K3AsSe3 (P213) by r2SCAN+rVV10 → phonon free energy Fph(50 K) 21 meV atom⁻¹, phonon free energy Fph(100 K) 14 meV atom⁻¹, phonon free energy Fph(200 K) -14 meV atom⁻¹, phonon free energy Fph(298 K) -53 meV atom⁻¹, phonon free energy Fph(600 K) -218 meV atom⁻¹, phonon free energy Fph(1000 K) -496 meV atom⁻¹
Ga1 Gd3 O6 (Cmc21, orthorhombic) by r2SCAN and HSE06 (remark: signs depend on the cell's orientation) → piezo coefficient d15 6.0 pC/N, piezo coefficient d24 3.0 pC/N, piezo coefficient d31 -0.3 pC/N, piezo coefficient d32 -1.3 pC/N, piezo coefficient d33 1.2 pC/N
O15 Sr5 Ta4 (P-3m1, trigonal), holes by HSE06+SOC → maximum power factor divided by relaxation time at room temperature 4.5 ×10¹⁰ W/(m K² s), maximum power factor divided by relaxation time at 600 K 9.5 ×10¹⁰ W/(m K² s), maximum power factor divided by relaxation time at 900 K 18 ×10¹⁰ W/(m K² s)
Cs1 O8 S2 V1 (P-3, trigonal) by r2SCAN+U → average on-site harmonic force constant for cesium 33 N/m, average on-site harmonic force constant for vanadium 325 N/m, average on-site harmonic force constant for sulfur 1203 N/m, average on-site harmonic force constant for oxygen 363 N/m
Au1 F6 Ni1 (R-3, rhombohedral) by r2SCAN+U → computed E_gap 0.8 eV
Nb1 S4 Sc1 (C2/m, monoclinic), electrons by HSE06+SOC → Seebeck coefficient (1e+18 cm⁻³ doping, 900 K) -46 uV/K, Seebeck coefficient (1e+19 cm⁻³ doping, 900 K) -120 uV/K, Seebeck coefficient (1e+20 cm⁻³ doping, 900 K) -232 uV/K, Seebeck coefficient (1e+21 cm⁻³ doping, 900 K) -88 uV/K
NiAs-type CoS by DFT (r2SCAN) → volume 13 Å³/atom [experiment: volume = 12.66 Å³/atom (diffraction)]
Nb1 O8 Rb3 (I-42m, tetragonal) by DFT (r2SCAN) → square root of the c-axis mean-square displacement (MSD) of Rb at 298 K 0.201 Å, square root of the mean-square displacement (MSD) of Rb along an axis normal to c at 298 K 0.138 Å, square root of the c-axis mean-square displacement (MSD) of Nb at 298 K 0.106 Å, square root of the mean-square displacement (MSD) of Nb along an axis normal to c at 298 K 0.099 Å, square root of the c-axis mean-square displacement (MSD) of O at 298 K 0.144 Å, square root of the mean-square displacement (MSD) of O along an axis normal to c at 298 K 0.142 Å
ordered In0.5Al0.5Se (C2/c, monoclinic) by r2SCAN+SOC (remark: The undoped crystal's own electrons and holes change the coefficient by 10 μV/K or more up to 10¹⁸ per cm³ at 600 K and up to 10¹⁹ at 900 K, and the second set's often at heavier doping and lower temperature too. Those values, of which some even have their sign reversed, hang on the gap, and on giving electrons and holes the same relaxation time. r2SCAN usually makes a gap too narrow. HSE06 gives these bands a gap of 0.56 eV) → intrinsic thermopower at room temperature with a scattering rate proportional to the density of states -521 uV/K, intrinsic thermopower at 600 K with a scattering rate proportional to the density of states -295 uV/K, intrinsic thermopower at 900 K with a scattering rate proportional to the density of states -220 uV/K
RbVF4·2H2O (C2/c, monoclinic) by hybrid DFT (HSE06) → high-frequency dielectric constant 2.11, index of refraction 1.45, refractive index anisotropy (Δn) 0.033, below-bandgap Fresnel reflectance 0.034, electronic polarizability αe 9.09 Å³ per formula unit
MnAlSi (I4mm) by DFT (r2SCAN) → NLO coefficient d_powder 31.2 pm/V, d_max for E(2ω) ∥ E(ω) 76.6 pm/V, nonlinear optical Miller delta δM 0.005 pm/V
Cu3 S2 Ta1 Te2 (Cmm2, orthorhombic) by DFT (r2SCAN) → one-dimensional r.m.s. amplitude of vibration of copper atoms at 298 K 0.119 Å, one-dimensional r.m.s. amplitude of vibration of tantalum atoms at 298 K 0.081 Å, one-dimensional r.m.s. amplitude of vibration of tellurium atoms at 298 K 0.100 Å, one-dimensional r.m.s. amplitude of vibration of sulfur atoms at 298 K 0.100 Å